First-principles data

* Cr6PAs3 in Cmc2_1: DFT-PBE mean atomic volume 14 Å³/atom
* ZnScGaO4 in R3m: SevenNet-l3i5 (machine-learned potential) E_f -2.3 eV atom⁻¹
* NbTaLi2O6 in R-3, under biaxial strain of -2.4% in the (0001) plane: DFT-PBEsol strain component in the direction normal to (0001) 1.780 %
* Ti2CS2 in I4/mmm, at p = 6 GPa: DFT (LDA) mean atomic volume 15 Å³/atom
* delta-TiH2 in Fm-3m, under biaxial strain of -2.25% in the (110) plane: DFT-r2SCAN calculated E_gap 0.0 eV [expt.: unstrained TiH2 (Fm-3m): band gap = 0 eV (metallic, no gap)]
* LuSiGeNbO8 in I-4m2, at p = 2 GPa: DFT-PBE mean atomic volume 11 Å³/atom
* Hg4S2SeTe in P3m1, ordered P3m1 structure with 30% unlike-atom pairs: DFT-PBE (remark: doubtful: it includes the strain energy of another functional's geometry) configurational energy relative to the ordered P3m1 structure containing 40% unlike pairs -0.390 meV per atom
* Mg2SiO4 in C2/m, at 7.5 GPa: DFT-PBE mean atomic volume 10 Å³/atom [expt.: Mg2SiO4 (Pnma) at ambient pressure: volume = 10.34 Å³/atom (diffraction)]
* Mo2WTaSe8 in P3m1: DFT (LDA) (remark: doubtful: it includes the strain energy of another functional's geometry) E_f -0.7 eV atom⁻¹
* alpha-quartz GeO2: DFT-PBE elastic stiffness c33 100.3 GPa, elastic stiffness c44 32.21 GPa, Poisson's ratio from the Hill-averaged bulk and shear moduli 0.243, longitudinal acoustic velocity (polycrystalline average) 4.258 km s⁻¹, polycrystalline transverse sound velocity 2.482 km s⁻¹, Debye temperature from elastic constants 338.7 K [expt.: C33 = 118 GPa (single crystal, Brillouin scattering), C44 = 38.6 GPa (single crystal, Brillouin scattering), longitudinal speed of sound = 4.1 km/s (α-quartz, polycrystal), transverse speed of sound = 2.55 km/s (α-quartz, polycrystal); GeO2 (amorphous): Poisson's ratio = 0.192; GeO2 (tetragonal, P42/mnm): Debye temperature = 870 K]
* CaZn2Si2 in P4/nmm: DFT-PBE E_f -0.2 eV atom⁻¹
* wurtzite GaN in P63mc, +3% biaxial strain in the (11-20) plane: DFT (LDA) mean atomic volume 12 Å³/atom [expt.: unstrained GaN (P63mc): volume = 11.52 Å³/atom (diffraction)]
* Mn2PdAu in Fm-3m: LDA (VWN) (remark: not the ground state) total magnetic moment per atom 2.0 μB/atom
* InScYN3 in Imm2: SevenNet-l3i5 (machine-learned potential) E_f -1.1 eV atom⁻¹
* GaInO3 in R-3, uniaxial strain ε = -2.4% along [1-100]: revPBE (remark: doubtful) m_h* (harmonic average over directions) 1.460 m_0
* SnGeO4 in Cmmm: TPSS mean atomic volume 11 Å³/atom
* In2GaAl3P3As3 in Cm: DFT-HSE06 calculated E_gap 2.1 eV
* PbO, 2D sheet, uniaxial strain of +1.2% in the sheet plane, transverse to the shortest primitive vector: GLLB-SC calculated minimum direct band gap 5.213 eV
* TlCsBr3 in Fm-3m, using the CsTlCl3 cell parameters: DFT-HSE06 calculated E_gap 0.0 eV
* MoSeTe, sheet: DFT (LDA) (remark: doubtful) electron affinity (EA) 3.6 eV
* Mo2TiHf in P2/m: DFT-PBEsol near-Fermi-level density of states (DOS, window half-width ≈ 0.2 eV) 1.098 states/eV per atom
* CrNb2WN4 in P-3m1: DFT-PBE (remark: not the ground state) ρ 9.754 g/cc, nearest-neighbor distance averaged over all atoms 2.165 Å, a 2.899 Å, lattice parameter c 11.17 Å, average Nb-site bond length (6 nearest neighbors) 2.209 Å
* Hg5Se2Te3 in R3m, under biaxial strain of +2% in the (001) plane: Stillinger-Weber (force field) (remark: without LO-TO splitting) ω_max(Γ) 199 1/cm
* CeAgSn in P63mc: PBE+D3 largest single-site spin moment (m_max) 0.777 Bohr magnetons
* Al2S2Se in P-3m1: RPBE m_h* (harmonic average over directions) 0.661 m_0
* SnGeSi2O8 in Imm2, under biaxial strain of +1% in the (010) plane: DFT-PBEsol largest O–ligand distance in the first coordination shell 2.027 Å, strain component in the direction normal to (010) -0.322 %
* TiZrMg2O6 in R3: DFT-PBEsol (remark: doubtful) m_h* (harmonic average over directions) 1.188 m_0
* SiGe9 in R3m: DFT-PBEsol ρ 5.030 g/cc, nearest-neighbor distance averaged over all atoms 2.437 Å, a 3.993 Å, lattice parameter c 48.89 Å, average Si-site bond length (4 nearest neighbors) 2.422 Å
* PtW2VS8 in P3m1, at p = 1 GPa: DFT (LDA) near-Fermi-level density of states (DOS, window half-width ≈ 0.4 eV) 0.367 states/eV per atom, largest single-site spin moment (m_max) 0.000 Bohr magnetons
* monoclinic InSe, under biaxial strain of +1.2% in the (001) plane: PBE+D3(BJ) effective mass of electrons 0.18 m_0 [expt.: unstrained InSe (phase not stated): electron mass = 0.143 m_e]
* FeCdPb2O4 in Pmmm: DFT-PBE near-Fermi-level density of states (DOS, window half-width ≈ 0.2 eV) 0.257 states/eV per atom, DOS spin polarization near E_F -58.95 %, largest single-site spin moment (m_max) 3.018 Bohr magnetons
* Ag2BaO2 in I4_1/amd, +1% (110) biaxial strain, out-of-plane dimension fixed: PET-OMat-S (machine-learned potential) ΔE vs. the undeformed cell 1.906 meV per atom, half-trace of the in-plane stress tensor (compression negative) 1.541 GPa